Computed values

When NdZrCrB6 (#55) is calculated with r²SCAN, the G-modulus is 208 GPa and the tensile modulus is 470 GPa. We ran PBEsol on BaAlGe3 (#107) and found that its G-modulus is 26 GPa and its tensile modulus is 67 GPa. We ran r2SCAN+rVV10 on Ag2CdP8 (P21/c) and found that its G-modulus is 31 GPa and its tensile modulus is 80 GPa. When Ni17O24 (P2/m) is calculated with r2SCAN+U, the G-modulus is 71 GPa and the tensile modulus is 179 GPa. We ran r²SCAN on c-Zr3N4 and found that its G-modulus is 110 GPa and its tensile modulus is 278 GPa. As measured, Zr3N4 (Pnma) has a Young's modulus of 171.5 GPa (film, mean of five paired hardness and modulus readings). When Tl3AsTe3 (P213) is calculated with r2SCAN+rVV10, the G-modulus is 8 GPa and the tensile modulus is 22 GPa. When ZnSnP2 (#115) is calculated with r²SCAN, the G-modulus is 44 GPa and the tensile modulus is 110 GPa. We ran r²SCAN on Ti4NbN4 (#156) and found that its G-modulus is 155 GPa and its tensile modulus is 390 GPa. When Er4HfAs2Se2S (#71) is calculated with r2SCAN+rVV10, the G-modulus is 50 GPa and the tensile modulus is 129 GPa. We ran r²SCAN on half-Heusler TiCoSb and found that its G-modulus is 85 GPa and its tensile modulus is 215 GPa. When it is measured, the Young's modulus is 196 GPa (sound velocities). When ZnAlBS4 (I-4) is calculated with r²SCAN, the G-modulus is 36 GPa and the tensile modulus is 93 GPa. When YSc2Se3 (P-3m1) is calculated with r²SCAN, the G-modulus is 40 GPa and the tensile modulus is 105 GPa. We ran r²SCAN on MoPt2-type WPt2 and found that its G-modulus is 149 GPa and its tensile modulus is 386 GPa. When YAlSi (P63/mmc) is calculated with r²SCAN, the G-modulus is 63 GPa and the tensile modulus is 153 GPa. When Lu4NiN3 (P4mm) is calculated with LDA, the G-modulus is 106 GPa and the tensile modulus is 262 GPa. We ran r²SCAN on IrPS (#31) and found that its G-modulus is 119 GPa and its tensile modulus is 297 GPa. When ScNiZnSn (#216) is calculated with PBEsol, the G-modulus is 33 GPa and the tensile modulus is 89 GPa. We ran r2SCAN+U on K5CuO4 (#2) and found that its G-modulus is 12 GPa and its tensile modulus is 30 GPa. We ran r²SCAN on TiTaC2 (#131) and found that its G-modulus is 225 GPa and its tensile modulus is 542 GPa. When Y2O2Se (#139) is calculated with r²SCAN, the G-modulus is 30 GPa and the tensile modulus is 80 GPa. We ran r²SCAN on Rb7Th2Se9 (P2/m) and found that its G-modulus is 11 GPa and its tensile modulus is 29 GPa. We ran r²SCAN on Sr2Sn2V4WMoO22 (P1) and found that its G-modulus is 28 GPa and its tensile modulus is 74 GPa. We ran r²SCAN on TiW7 (P4/mmm) and found that its G-modulus is 134 GPa and its tensile modulus is 347 GPa. When WSi2N4 (#194) is calculated with r²SCAN, the G-modulus is 82 GPa and the tensile modulus is 197 GPa. When CuAuInSb (#156) is calculated with r²SCAN, the G-modulus is 30.8 GPa and the tensile modulus is 83 GPa. We ran r²SCAN on Re9Ir (#38) and found that its G-modulus is 198 GPa and its tensile modulus is 508 GPa. When Rb3Ca2VMo2O12 (#15) is calculated with r²SCAN, the G-modulus is 24 GPa and the tensile modulus is 60 GPa. When BaSnO2 (#9) is calculated with r²SCAN, the G-modulus is 25 GPa and the tensile modulus is 66 GPa. When Sc5SiSe4 (#87) is calculated with r²SCAN, the G-modulus is 52 GPa and the tensile modulus is 129 GPa. When BaSiO3 (R-3m) is calculated with r²SCAN, the G-modulus is 95 GPa and the tensile modulus is 236 GPa. We ran r2SCAN+rVV10 on AlRhSe3 (#160) and found that its G-modulus is 26 GPa and its tensile modulus is 67 GPa. We ran r²SCAN on CaNiCo2O6 (#63) and found that its G-modulus is 68 GPa and its tensile modulus is 174 GPa.